compound, symmetry, theory, energy of formation [eV per atom], lab value
Bi2WO6, "Cmc21, No. 36", r2SCAN, -1.84, "Bi2WO6 (Pca21): formation enthalpy -1441 kJ/mol, or -1.659 eV/atom (oxide-melt solution calorimetry)"
LuAgW2O8, C2/m, r2SCAN, -2.45, -